Computed values

In the lab, BaO (Fm-3m) shows a smallest direct gap of 3.98 eV (NaCl type, single crystal, 2 K, direct gap at X point). When rock-salt BaO (space group Fm-3m) is calculated with HSE06, the calculated smallest direct gap is 3.355 eV.
We ran rVV10 on rhombohedral ordered In₀.₇₅Ga₀.₂₅Se (space group No. 160) (ε_biax = +3% in the (0001) plane) (remark: without LO-TO splitting) and found that its highest phonon wavenumber at q = 0 (without LO–TO splitting) is 228 1/cm.
In the lab, Nb2Al (P42/mnm) shows a density of 6.9 g/cm³. When orthorhombic Nb₂Al (space group No. 69) is calculated with r2SCAN, the density is 6.802 g/cc, the ⟨dNN⟩ is 2.808 Å, the lattice constant a is 3.542 Å, the lattice parameter b is 4.358 Å, the cell length c is 13.46 Å and the average nearest-neighbor distance at the 8-coordinate Nb site is 2.846 Å.
We ran PET-OMAD-S (machine-learned potential) on tetragonal SrPdSi₃ (space group No. 107) and found that its lowest zone-center optical phonon frequency (negative if imaginary) is 122.6 1/cm.
When KGe2H3O5 (space group P1) is calculated with HSE06, the volume is 15 Å3/atom.
We ran GW (G0W0 from HSE06) on monoclinic Sr₂YAgSe₄ (space group No. 10) (at a pressure of 2 GPa) and found that its calculated bandgap is 2.0 eV.
When MgInGa4S8 (space group F-43m) (-1% uniaxial strain along [111]) is calculated with CHGNet 0.3.0 (machine-learned potential), the volume is 21 Å3/atom.
We ran HSE06 on orthorhombic GaAl₂P₂N (space group No. 44) and found that its calculated bandgap is 1.6 eV.
We ran HSE06 on rhombohedral ordered Ge₀.₇₅Si₀.₂₅O₂ (space group No. 148) and found that its calculated smallest direct gap is 3.643 eV.
When monoclinic Li₂AlIrO₄ (space group No. 10) is calculated with N12, the Hill shear modulus is 74.90 GPa, the Young's modulus (Voigt–Reuss–Hill average) is 192.2 GPa, the VRH Poisson's ratio is 0.283, the vL (polycrystal) is 5.934 km/s and the isotropic aggregate VS is 3.266 km/s.
We ran LDA on Pt3Cd (space group Pm-3m) (remark: without LO-TO splitting) and found that its highest phonon wavenumber at q = 0 (without LO–TO splitting) is 199 1/cm.
When tetragonal ordered MnCd₀.₅Zn₀.₅O₂ (space group No. 121) is calculated with PET-OMat-S (machine-learned potential) (remark: not the ground state), the incompressibility is 106 GPa.
When tetragonal Sr₂CaSbBr₂Cl (space group No. 123) is calculated with r2SCAN, the lattice constant a is 6.306 Å, the cell length c is 6.232 Å, the density is 3.566 g/cc and the ⟨dNN⟩ is 3.121 Å.
When trigonal In₃P₂As (space group No. 164) is calculated with GFN1-xTB (tight binding), the incompressibility is 97 GPa.
When Ba2TiSnS6 (space group R-3) is calculated with PBEsol, the formation enthalpy is -1.4 eV per atom.
We ran LDA on monoclinic ZrBr₄ (zirconium tetrabromide) (space group No. 13) and found that its volume is 28 Å3/atom.
When tetragonal GaAl₂N₃ (space group No. 119) (uniaxial strain ε = +1.6% along [100]) is calculated with PET-OMat-S (machine-learned potential), the strain-induced change in total energy is 2.602 meV atom⁻¹ and the uniaxial stress (+ tensile, − compressive) is 4.734 GPa.
When orthorhombic Pb₃S₂Se (space group No. 71) is calculated with r2SCAN, the volume is 28 Å3/atom.
Experiment gives V2AlC (P63/mmc) a shear modulus of 116 GPa (polycrystal, ultrasonic speeds of sound) and a Young's modulus of 235 GPa. When V2AlC (space group R-3m) is calculated with PBEsol, the density of states within about 0.2 eV of the Fermi energy is 0.812 states/eV per atom, the mean Fermi velocity ⟨vF⟩ is 2.502 10⁵ m/s, the Hill shear modulus is 75.51 GPa, the Young's modulus (Voigt–Reuss–Hill average) is 197.9 GPa, the single-crystal elastic constant C11 is 342.7 GPa and the single-crystal elastic constant C12 is 84.11 GPa.
When tetragonal MgLaPdSi₂ (space group No. 119) is calculated with LDA, the density of states within about 0.2 eV of the Fermi energy is 0.247 states/eV per atom.
We ran PBEsol on Mg7ZnGe4 (space group P-43m) and found that its lowest zone-center optical phonon frequency (negative if imaginary) is 89.23 1/cm.
We ran HSE06 on Sn3Si2 (space group R-3m) and found that its volume is 29 Å3/atom.
We ran AM05 on monoclinic AuCu (space group No. 12) and found that its density of states within about 0.4 eV of the Fermi energy is 0.292 states/eV per atom.
Measurements on unstrained CdTe (F-43m) find a volume of 34.01 Å³/atom (diffraction). When zinc-blende cadmium telluride (space group No. 216) (ε_biax = +2% in the (111) plane) is calculated with r2SCAN, the volume is 36 Å3/atom.
We ran r2SCAN on rhombohedral ordered Sc₀.₄In₀.₄Al₀.₂N (space group No. 160) (at a pressure of 2 GPa) and found that its volume change is -0.924 %.
When HgPtCl6 (space group C2/m) (-3% uniaxial strain along [001]) is calculated with MACE-MPA-0+D3(BJ) (machine-learned potential), the volume is 25 Å3/atom.
We ran r2SCAN on tetragonal Cd₂La₂Sb₂N (space group No. 139) and found that its volume is 26 Å3/atom.
We ran rVV10 on rhombohedral Ge₂MnSe₄ (space group No. 166) and found that its lowest zone-center optical phonon frequency (negative if imaginary) is 30.71 1/cm.
We ran HSE06 on tetragonal Ti₂Si (space group No. 140) and found that its calculated bandgap is 0.0 eV.
We ran HSE06+D3 on monoclinic CaN₂Cl₂ (space group No. 12) (ε_biax = +1.6% in the (001) plane) (remark: without LO-TO splitting) and found that its highest phonon wavenumber at q = 0 (without LO–TO splitting) is 2552 1/cm.
Experimentally, unstrained NaCl (Fm-3m) has a volume of 22.42 Å³/atom (295 K, diffraction). We ran PBEsol on rock-salt NaCl (space group Fm-3m) (+1.6% biaxial strain in the (110) plane) and found that its volume is 23 Å3/atom.
We ran HSE06 on orthorhombic Ba₂Cu₃Ga (space group No. 25) and found that its incompressibility is 34 GPa.